{"formula": "tetragonal ZrO2", "case": "uniaxial [110] strain of +1%", "xc": "GW (G₀W₀@PBE)", "calculated band gap [eV]": 5.4, "experiment": "unstrained ZrO2 (tetragonal, P42/nmc): band gap 5.8 eV"}
{"formula": "Sn2Zn3SeTe4", "sg": "Cm", "xc": "HSE06@PBE", "calculated band gap [eV]": 0.5}
{"formula": "ordered Hf0.5Ti0.5O2", "sg": "Cmmm", "xc": "SCAN", "calculated band gap [eV]": 2.4, "experiment": "Hf0.5Ti0.5O2 (orthorhombic, Pbcn): optical gap 3.42 eV (nanostructure, nanocrystalline sputtered film, allowed indirect transition, optical transmission)"}
{"formula": "WN", "sg": "P63mc", "case": "+4.5% shear strain between [0001] and [1-100]", "xc": "SCAN", "calculated band gap [eV]": 0.0}
{"formula": "Pb2SnTiO6", "sg": "P4/mmm", "xc": "HSE06", "calculated band gap [eV]": 3.1}
{"formula": "NaBiHf2O6", "sg": "P4mm", "xc": "HSE06", "calculated band gap [eV]": 4.1}
{"formula": "HfMo2N3", "sg": "P-6m2", "xc": "r2SCAN", "calculated band gap [eV]": 0.0}
{"formula": "ordered In0.5Al0.5P", "sg": "P3m1", "xc": "PBE0@PBE", "calculated band gap [eV]": 2.9, "experiment": "In0.5Al0.5P (alloy, F-43m): smallest direct gap 2.69 eV (film, 5 K)"}
{"formula": "InGaAlN3", "sg": "P3m1", "xc": "PBE0", "calculated band gap [eV]": 2.7}
{"formula": "InGaAlAs3", "sg": "Imm2", "case": "uniaxial [010] strain of -1%", "xc": "HSE06@PBE", "calculated band gap [eV]": 0.9}
{"formula": "Mg2ZnCl6", "sg": "C2/m", "case": "ε_biax = -1% in the (001) plane", "xc": "HSE06@PBE", "calculated band gap [eV]": 6.2}
{"formula": "wurtzite BeTe", "sg": "P6_3mc", "case": "ε_biax = -3.6% in the (0001) plane", "xc": "GW (G₀W₀@LDA)", "calculated band gap [eV]": 2.7, "experiment": "unstrained BeTe (F-43m): band gap 2.8 eV (indirect)"}
{"formula": "KLiBi2O6", "sg": "R3m", "case": "on the lattice of KLiNb2O6", "xc": "PBE", "calculated band gap [eV]": 0.0}
{"formula": "TaSbO5", "sg": "Pm", "case": "at 12 gigapascals", "xc": "LDA", "calculated band gap [eV]": 2.3}
{"formula": "ordered AlAs0.5Sb0.5", "sg": "P-4m2", "case": "+2% [110] uniaxial strain, lateral dimensions fixed", "xc": "HSE06", "calculated band gap [eV]": 1.4}
{"formula": "VHfCN", "sg": "I-4m2", "case": "at the lattice parameters of TiHfCN", "xc": "PBEsol", "calculated band gap [eV]": 0.0}